Computed values

crystal & space group & case & functional & remark & result & experiment \\
\hline
LaYAl$_{2}$O$_{6}$ & P4/mmm, #123 & at 1.5 gigapascals & BLYP & - & volume 10.9 Å³/atom & - \\
Rb$_{2}$MnTe$_{2}$ & Ibam, #72 & at 4 gigapascals & PBEsol & - & hole mass (harmonic mean over directions) 0.637 m_e; largest spin moment on one atom 4.002 μB & - \\
VZrSe$_{4}$ & - & 2D form, +3.6% in-plane biaxial strain & revPBE & - & net magnetic moment 0.18 μB/atom & - \\
SiO2 & Pna21 & +3.6% uniaxial strain along [001] & Tersoff (force field) & - & volume 16.0 Å³/atom & unstrained SiO2 (P3221): volume 12.56 Å³/atom (diffraction) \\
Pb$_{2}$Cd$_{3}$S$_{4}$Se & Imm2, #44 & - & PBEsol & - & volume 29.0 Å³/atom & - \\
BaCaTi$_{2}$O$_{6}$ & P4/mmm, #123 & ε_[001] = +1%, uniaxial & PW91 & - & mean electron effective mass 0.55 m_e & - \\
Hf5Co4Ni & P4/mmm & - & PBE & - & density of states within about 0.2 eV of the Fermi level 0.876 states/eV per atom; spin polarisation near the Fermi level -4.62 %; largest spin moment on one atom 0.775 μB & - \\
In$_{3}$AlP$_{3}$Sb & Amm2, #38 & - & LDA & doubtful: the gap is so narrow that the bands may be inverted & hole mass (harmonic mean over directions) 0.108 m_e & - \\